Task: estimate the DFT (PBE) result for MgZnO2 (space group P3m1) (+2% biaxial strain in the (0001) plane, other dimensions held).
Answer: calculated E_g^dir 1.633 eV
In experiments on MgZnO2 (alloy, P63mc), the band gap is 4.5 eV (film).

Task: estimate the HSE06 hybrid DFT result for a sheet of GeSb2Se2Te2.
Answer: calculated E_g^dir 0.491 eV

Q: What does rSCAN give for BaPbH6 (space group R-3m) (8 GPa)?
A: The calculated E_g^dir is 2.060 eV.

Task: estimate the HSE06@PBE result for ordered In0.5Ga1.5O3 (space group Cm) (uniaxially strained by +0.75% along [010]).
Answer: calculated E_g^dir 3.273 eV
In experiments on In0.5Ga1.5O3 (alloy, monoclinic beta-Ga2O3 type (dominant), C2/m), the band gap is 4.55 eV (film).

Q: What does DFT (PBEsol) give for Mg3ZnO4 (space group R-3m) (-2.25% biaxial strain in the (10-10) plane, other dimensions held)?
A: The calculated E_g^dir is 3.613 eV.

Task: estimate the GW (G₀W₀@PBE) result for half-Heusler TiNiSi ((110) in-plane biaxial strain of -1.2%).
Answer: calculated E_g^dir 1.994 eV

Task: estimate the revPBE+D3(BJ) result for ordered Mg0.4Zn0.6O (space group Imm2).
Answer: calculated E_g^dir 1.519 eV
When Mg0.4Zn0.6O (alloy, wurtzite, P63mc) is measured, the optical gap is 4.35 eV (film, 298 K, direct-gap plot, excitonic edge, barrier layer, optical transmittance).

Task: estimate the HSE06@PBE result for bismuth tantalate (space group Cmmm).
Answer: calculated E_g^dir 3.067 eV
In the lab, BiTaO4 (P-1) shows a band gap of 3.06 eV (powder, UV-vis diffuse reflectance).

Task: estimate the HSE06 hybrid DFT result for ordered Mg0.25Zn0.75O (space group Pmm2) (uniaxially strained by +1.6% along [100]).
Answer: calculated E_g^dir 2.856 eV
Experimentally, Mg0.25Zn0.75O (alloy, wurtzite, P63mc) has a band gap of 3.8 eV (film, 300 K, optical absorption).

Q: What does HSE06 hybrid DFT give for ordered Sn0.25Si0.75O2 (space group Immm)?
A: The calculated E_g^dir is 5.544 eV.

Task: estimate the PBE+rVV10L result for cubic perovskite barium tin oxide (uniaxially strained by -0.75% along [110]).
Answer: calculated E_g^dir 1.004 eV
In the lab, unstrained BaSnO3 (cubic perovskite, Pm-3m) shows a smallest direct gap of 3.1 eV (single crystal, optical transmission).

Q: What does DFT (PBEsol) give for In4Te2SeS (space group P3m1) (remark: doubtful: the gap is so narrow that the bands may be crossed or inverted)?
A: The calculated E_g^dir is 0.141 eV.